DFT results

Calculations on LiCaAlP₂ (space group Pmmm, orthorhombic) ((001) biaxial strain, ε = -1.5%) with GGA-PBE (remark: doubtful) yield an energy relative to the unstrained cell of -0.401 meV/atom.

With WC, we obtain for ScAlO₃ (space group I4/mcm, tetragonal) (4 GPa) (remark: doubtful) a hole mass (harmonic mean over directions) of 1.084 m_e.

With GGA-PBE, we obtain for alpha-Y a volume of 32.7 Å³ per atom. Experiment gives Y (P63/mmc) a volume of 33.18 Å³/atom (diffraction).

Calculations on ordered PtSn₀.₅Si₀.₅ (space group Pmn2₁, orthorhombic) ((001) biaxial strain, ε = -2%) with GGA-PBEsol yield a volume of 16.7 Å³ per atom.

Calculations on InH₂F (space group P4/mmm, tetragonal) with PET-MAD-S 1.6 (machine-learned potential) yield a lowest optical phonon at the zone centre (negative if imaginary) of 79.96 cm⁻¹.

Calculations on WMoO6 (space group P21/m) with GGA-PBE (remark: doubtful: it includes the strain energy of another functional's geometry) yield a formation energy of -1.99 eV per atom.

With PET-OMAD-S (machine-learned potential), we obtain for TiS (space group P6₃/mmc, hexagonal) (+1% [0001] uniaxial strain) a volume of 14.3 Å³ per atom. Measurements on unstrained TiS (P63/mmc) find a volume of 15.18 Å³/atom (diffraction).

Calculations on Ti6CN5 (space group C2/m) (+2.25% biaxial strain in the (100) plane, other dimensions held) with GGA-PBE yield a density of states within about 0.4 eV of the Fermi level of 0.394 states/eV per atom, an energy relative to the unstrained cell of 18.74 meV/atom and a mean in-plane stress, positive in tension of 13.33 GPa.

With HSE, we obtain for ordered AlAs₀.₅P₀.₅ (space group P4̄m2, tetragonal) (-1% [110] uniaxial strain) a calculated band gap of 2.02 eV.

With GGA-PBEsol, we obtain for Mo (space group Im3̄m, cubic) a volume of 15.3 Å³ per atom. Measurements on it find a volume of 15.59 Å³/atom (diffraction).

Calculations on Y₂AlN₃ (space group R3, rhombohedral) with GGA-PBEsol yield a density of 4.600 g/cm³, a mean distance to the nearest neighbour of 2.037 Å, a lattice constant a of 6.329 Å, a lattice constant c of 15.41 Å and a mean distance from the Y site to its 4 nearest neighbours of 2.244 Å.

Calculations on WCoGe (space group P6̄2m, hexagonal) with PET-OMat-S (machine-learned potential) yield a volume of 13.5 Å³ per atom.

Calculations on PtAgCuAl (space group Pmmm, orthorhombic) ((001) biaxial strain, ε = +2%) with LDA yield a volume of 14.1 Å³ per atom.

With PET-OMat-S (machine-learned potential), we obtain for SnReTe₄ (space group P3m1, trigonal) (remark: doubtful: it includes the strain energy of another functional's geometry) a formation energy of 0.12 eV per atom.

Calculations on ordered AlIn₀.₅Ga₀.₅O₃ (space group R3, rhombohedral) ((0001) biaxial strain, ε = +1%) with GGA-PBE yield an electron effective mass of 0.29 electron masses.

With Tersoff (force field), we obtain for ordered Si₀.₅Ge₀.₅ (space group Cm, monoclinic) a shear modulus (Hill average) of 55.84 GPa and a Young's modulus (Hill average) of 137.8 GPa.

With PET-OMAD-S (machine-learned potential), we obtain for Ag₆CS (space group P6̄m2, hexagonal) (remark: without LO-TO splitting) a highest zone-center phonon of 456 cm⁻¹.

With GGA-PBEsol, we obtain for RuIr2Co2 (space group I4/mmm) a magnetic moment of 0.63 μB per atom.

Calculations on ScCu₂InO₄ (space group C2/m, monoclinic) (+3% biaxial strain in (010), no Poisson relaxation) with PBEsol+U yield an electron effective mass of 0.45 electron masses.

Calculations on NaYbSe₂ (space group R3̄m, rhombohedral) with GGA-PBEsol yield a lattice constant a of 4.020 Å, a lattice constant c of 20.68 Å, a density of 6.093 g/cm³ and a mean distance to the nearest neighbour of 2.846 Å. Experimentally, it has a = 4.057 Å (single crystal, 298 K, single-crystal X-ray diffraction).

Calculations on ordered CoPtGe₀.₅Si₁.₅ (space group Pm, monoclinic) with GGA-PBEsol yield a formation energy of -0.65 eV per atom.

With rev-vdW-DF2, we obtain for Pb4C3Ge (space group P3m1) a formation energy of 1.27 eV per atom.

With RPBE, we obtain for rocksalt GaN (space group Fm3̄m, cubic) a calculated band gap of 0.44 eV. Experiment gives GaN (2H, P63mc) a band gap of 3.39 eV (300 K).

With PET-MAD-S 1.6 (machine-learned potential), we obtain for MgAg2 (space group Immm) (-2.25% uniaxial strain along [001]) (remark: without LO-TO splitting) a highest zone-center phonon of 220 cm⁻¹.

With WC, we obtain for ordered Hf₀.₅Zr₀.₅Si₀.₅Ge₀.₅ (space group Pm, monoclinic) ((001) biaxial strain, ε = -1%) a density of states within about 0.2 eV of the Fermi level of 0.306 states/eV per atom.

With RPBE, we obtain for Sr₂TiSnO₆ (space group Fm3̄m, cubic) a calculated smallest direct gap of 3.212 eV.

Calculations on C11b WSi₂ ((001) biaxial strain, ε = -1%) with GGA-PBEsol yield a strain normal to the (001) plane of 0.389 %.

Calculations on PdNi (space group P3̄m1, trigonal) ((0001) biaxial strain, ε = -3%) with MEAM (force field) yield an energy relative to the unstrained cell of 31.85 meV/atom and a mean in-plane stress, positive in tension of -14.18 GPa.

With GGA-PBE, we obtain for LuScTa2O8 (space group P2) a formation energy of -3.34 eV per atom.

Calculations on ordered Ti₀.₅Zr₀.₅C (space group P4/nmm, tetragonal) with GGA-PBE (remark: doubtful) yield a density of states within about 0.2 eV of the Fermi level of 0.148 states/eV per atom.

With HSE06@PBE, we obtain for Al₂BAs₃ (space group P3m1, trigonal) a calculated smallest direct gap of 0.950 eV.

Calculations on LaTaO₄ (space group I4̄m2, tetragonal) with PET-MAD-S 1.6 (machine-learned potential) yield a volume of 16.2 Å³ per atom. As measured, LaTaO4 (Cmc21) has a volume of 13.63 Å³/atom (diffraction).